Simulation summary

WAlO<sub>4</sub> [Cmmm] was studied in DFT (PBEsol), where its average DOS within approximately ±0.4 eV of the Fermi level equals 0.197 states/eV per atom. the (11-20) Cd<sub>3</sub>Hg<sub>2</sub>S<sub>2</sub>Te<sub>3</sub> surface [R3m] (4.4 Å film) was studied in DFT (PBEsol), where its E<sub>surf</sub> equals 0.2 J/m². A neutral tungsten antisite on the molybdenum site in ordered W<sub>0.5</sub>Mo<sub>0.5</sub>Se<sub>2</sub> [R3m] (24-atom cell) was studied in HSE06 hybrid DFT, where its calculated largest energy gap near the Fermi level equals 1.439 eV and its calculated E<sub>gap</sub> (HOMO-LUMO) equals 1.439 eV. As measured, W0.5Mo0.5Se2 (monolayer, P63/mmc) has an optical gap of 1.57 eV (monolayer, 300 K, photoluminescence). Within DFT (PBEsol), SrCaSb2O2Se3 [Cm] is found to have an energy at which optical absorption first reaches 10 per micrometre of 1.375 eV, a power reflection coefficient at 589 nm of 46.07 %, a RI at 589 nm of 3.996, an Im(ñ) at 589 nm of 2.163, a RI at 193 nm of 1.750 and an Im(ñ) at 193 nm of 1.740. Y<sub>2</sub>CrMnO<sub>6</sub> [P2<sub>1</sub>/c] was studied in HSEsol (remark: not the ground state), where its calculated largest energy gap near the Fermi level equals 2.216 eV, its calculated E<sub>gap</sub> (HOMO-LUMO) equals 2.216 eV and its maximum spin magnetic moment on a single atom equals 3.458 μ_B. the (11-20) rock-salt SnTe surface [Fm-3m] (13.3 Å film) was studied in r2SCAN meta-GGA, where its ionization energy equals 4.5 eV. Within PET-OMAD-S (machine-learned potential), Cu<sub>5</sub>AgAl<sub>9</sub> [C2] is found to have an aggregate shear-wave velocity V<sub>S</sub> of 2.732 km s⁻¹ and a Debye temperature from elastic constants of 376.3 K. the (10-11) ZnGeO<sub>3</sub> ilmenite surface (8.2 Å film) was studied in HSE06 hybrid DFT, where its E<sub>surf</sub> equals 1.4 J/m². Within r2SCAN+SOC, a tungsten dopant on a hafnium site (next to 6 C) in HfZrCN [P3m1] (1 in 8) is found to have an average DOS within approximately ±0.4 eV of the Fermi level of 0.271 states/eV per atom. Within r2SCAN meta-GGA, a gallium dopant on a zinc site (site 6 of 6) in CdZn<sub>3</sub>S<sub>2</sub>Te<sub>2</sub> [Cm] (1 in 12) is found to have an energy of substitution of 1.1 eV. Within MACE-MPA-0+D3(BJ) (machine-learned potential), a germanium dopant on an oxygen site (2-fold site) in CuSiO<sub>3</sub> [Pmma] (1 in 24) (remark: not the ground state; doubtful: it relaxed to a cell whose proportions differ from the given one's by over 8%) is found to have an energy of substitution of 6.0 eV. Within vdW-DF2, the (11-20) CsSrSbBr<sub>6</sub> surface [P312] (11.4 Å film) (remark: doubtful: it includes the strain energy of another functional's geometry) is found to have an E<sub>surf</sub> of 0.2 J/m². A neutral calcium antisite on the silver site (next to 5 Ag, 3 Ca and 4 Zn) in Ca<sub>2</sub>Ag<sub>5</sub>Zn<sub>5</sub> [Pmmm] (24-atom cell) was studied in HSE06 hybrid DFT, where its average DOS within approximately ±0.4 eV of the Fermi level equals 0.361 states/eV per atom. Within DFT (PBEsol), a neutral S vacancy (next to 1 As and 2 In) in a sheet of InAsS3 (20-atom cell) (remark: doubtful) is found to have a conduction band minimum below the vacuum level of 4.6 eV. A copper dopant on a zinc site in SrPt<sub>2</sub>ZnIn [I-4m2] (1 in 5) was studied in vdW-DF3-opt1 (remark: doubtful: it includes the strain energy of another functional's geometry), where its energy of substitution equals 0.6 eV. The (001) surface of BaSO4 [Pnma] (7.1 Å film) was studied in MACE-MPA-0 (machine-learned potential), where its E<sub>surf</sub> equals 0.4 J/m².